DFT results

compound & space group & case & theory & remark & result & measured \\
\hline
Pd1 Pt1 Se2 & P4$_{2}$/m & - & r²SCAN & - & volume 20 Å³/atom & - \\
Ba4 Nb2 O9 & P-3m1 & - & HSE06 & - & computed energy band gap 4.5 eV & - \\
Cs1 O1 Rb1 & R-3m & - & rev-vdW-DF2 & - & ρ 4.22 g/cm^3; decomposition energy ΔE$_{d}$ (compound minus competing phases) 13 meV atom⁻¹ & - \\
Li7Co4O11 & P1 & - & r2SCAN+U & the magnetic order is undecided & magnetic moment 0.0 μ_B/atom & - \\
LiMnVO5 & R3 & - & r2SCAN+U & - & formation enthalpy -2.1 eV/atom & - \\
Cs1 F4 Mn1 & Pbam & - & r²SCAN & - & volume 17 Å³/atom & Cs1 F4 Mn1 (P4/nmm): volume 16.66 Å³/atom (diffraction) \\
RbCdBr$_{3}$ (rubidium cadmium bromide) & Pnma & - & r2SCAN+rVV10 & - & formation enthalpy -1.5 eV/atom & formation enthalpy -727 kJ/mol (by solution calorimetry) \\
Ge1 Lu1 Pt1 & Pnma & wavelength: 633, thickness: 10 & r2SCAN, from the optical spectrum & - & plasma frequency of the conduction electrons 4.26 eV & - \\
Ba3LaRu2O9 & P63/mmc & - & r²SCAN & - & formation enthalpy -2.5 eV/atom & - \\
NiCrO$_{4}$ (nickel chromate) & Cmcm & - & HSE06 & - & computed energy band gap 3.4 eV & - \\
As1 Cd1 Hg1 I2 & P2$_{1}$/c & - & r2SCAN+rVV10 & - & computed energy band gap 1.3 eV & - \\
Cl6 Pt1 S2 & P-1 & - & r2SCAN+D4 & - & magnetic moment 0.0 μ_B/atom & - \\
Br6 Fe1 Th1 & P-1 & - & r2SCAN+U & - & computed minimum vertical gap between the valence and conduction bands 3.01 eV & - \\
Fe3 Ga2 Ir3 & P4/mmm & - & r²SCAN & - & volume 13 Å³/atom & - \\
Eu2 Pd1 Si3 & P6/mmm & - & r²SCAN & - & bulk modulus 77 GPa & - \\
Cd2 Mg1 S3 & Immm & - & r2SCAN+rVV10 & - & magnetic moment 0.0 μ_B/atom & - \\